Computed values

With DFT-PBEsol, we obtain for a C atom occupying a N lattice site in AcN (actinium nitride) (space group P6₃mc) (1 in 24) a density of states within about 0.4 eV of the Fermi level of 0.190 states/eV per atom.
With revTPSS, we obtain for an I atom occupying a Te lattice site in 2H-molybdenum ditelluride (1 in 16) (remark: doubtful: it includes the strain energy of another functional's geometry) a substitution energy of 1.01 eV.
With DFT-PBEsol, we obtain for a (110)-oriented B2 AuMg surface (18.4 Å film) a density of states within about 0.2 eV of the Fermi level of 0.317 states/eV per atom.
With DFT-PBE, we obtain for HfSiO₄ (hafnium silicate) (space group I4₁/amd) a lattice constant a of 6.659 Å, a lattice constant c of 6.026 Å, a density of 6.727 g/cm³, a mean distance to the nearest neighbour of 1.730 Å and a shortest distance between two atoms of 1.647 Å. Experimentally, HfSiO4 (I41/amd) has a = 6.57, c = 5.96 Å (hafnon) and a density of 6.976 g/cm³ (hafnon, zircon type, from X-ray cell).
With BLYP, we obtain for a (100)-oriented tetragonal rutile vanadium dioxide surface (11.4 Å film) (remark: doubtful: it includes the strain energy of another functional's geometry) a surface energy of 0.29 J/m².
With hybrid DFT (HSE06), we obtain for a (010)-oriented MgZn₂O₃ surface (space group Imm2) (9.8 Å film) an electron affinity of 3.78 eV.
With DFT-PBE, we obtain for a (112̄0)-oriented GaAlN₂ surface (space group P3m1) (6.3 Å film) an ionization energy of 5.83 eV.
With DFT-PBEsol, we obtain for the (112̄0) surface plane of ZnSiN₂ (zinc silicon nitride) (space group P3m1) (4.6 Å film) an electron affinity of 4.47 eV.
Calculations on a (112̄0)-oriented InAlPAs surface (space group R3m) (10.1 Å film) with DFT-PBE (remark: doubtful: it includes the strain energy of another functional's geometry) yield a surface energy of 0.55 J/m².
With DFT-PBEsol, we obtain for a (112̄0)-oriented CuZnS₂ surface (space group P3m1) (7.3 Å film) a mean distance to the nearest neighbour of 2.215 Å, a distance between the film's outermost nuclei of 6.035 Å and a shortest distance between two atoms of 2.162 Å.
With SevenNet-l3i5+D3(BJ) (machine-learned potential), we obtain for Ga₄AlSb₅ (space group R3m) a volume of 27.9 Å³ per atom.
With DFT-PBEsol, we obtain for Y2TaNbO8 (space group P2) a hole mass (harmonic mean over directions) of 1.764 m_e and an energy of mixing from YNbO4 and YTaO4 in the P2/c structure of 0.171 meV/atom.
Calculations on a 2D form of SnCuS₂ (space group P4mm) (2 layers) with rev-vdW-DF2 (remark: doubtful) yield a cleavage energy of 0.58 J/m².
Calculations on a (101̄0)-oriented Zr₃C₂N surface (space group P3̄1m) (14.6 Å film) with DFT-PBE yield a work function of 2.40 eV.
With PBE+rVV10L, we obtain for Y₂AsBr₃ (space group P4/mmm) a density of states within about 0.4 eV of the Fermi level of 0.241 states/eV per atom.
Calculations on a Ga atom occupying a Si lattice site (next to 6 Mn and 3 Nb) in NbMnSi (space group P6̄2m) (16.7% Ga) with DFT-PBEsol yield a density of states within about 0.4 eV of the Fermi level of 0.781 states/eV per atom, a spin polarisation near the Fermi level of 19.12 %, a net spin moment of the cell of 2.913 μB and a largest spin moment on one atom of 0.578 μB.
Calculations on a neutral N interstitial in Sc₃AlN₄ (space group I4/mmm) (32-atom cell, from the pure elements) with DFT (r2SCAN) (remark: doubtful: a missing or small moment may come from starting with too little spin, or none) yield a formation energy of 2.91 eV.
With DFT-PBE, we obtain for a (112̄0)-oriented YGa₂ surface (space group P6/mmm) (10.6 Å film) a work function of 4.28 eV.
Calculations on a neutral vacant Ba site in BaAgBi (space group P6₃/mmc) (24-atom cell, from the pure elements) with DFT-PBEsol yield a formation energy of 3.90 eV.
Calculations on a sheet of BN (space group P-6m2) (4 layers) with rev-vdW-DF2 (remark: doubtful) yield an electron affinity of 1.74 eV. Experiment gives BN (cubic, F-43m) an electron affinity of -0.3 eV.
With DFT-PBEsol, we obtain for Sc₂InN₃ (space group P2₁/m) a formation energy of -1.32 eV per atom.
Calculations on a (100)-oriented Nb₂CN surface (space group C2/m) (6.7 Å film) with r2SCAN+rVV10 (remark: doubtful: it includes the strain energy of another functional's geometry) yield a surface energy of 1.77 J/m².
With DFT-PBE, we obtain for Cs₂HgO₂ (space group I4/mmm) (under -2% of biaxial strain in the (001) plane) a lattice constant a of 4.452 Å and a lattice constant c of 14.83 Å. As measured, unstrained Cs2HgO2 (I4/mmm) has a = 4.35, c = 14.51 Å (diffraction).
With PBE+D3, we obtain for neutral Sb on the Ga site (next to 3 As and 1 Sb) in In₂GaAs₂Sb (space group P3m1) (36-atom cell, from the pure elements) (remark: doubtful: it includes the strain energy of another functional's geometry) a formation energy of 1.53 eV.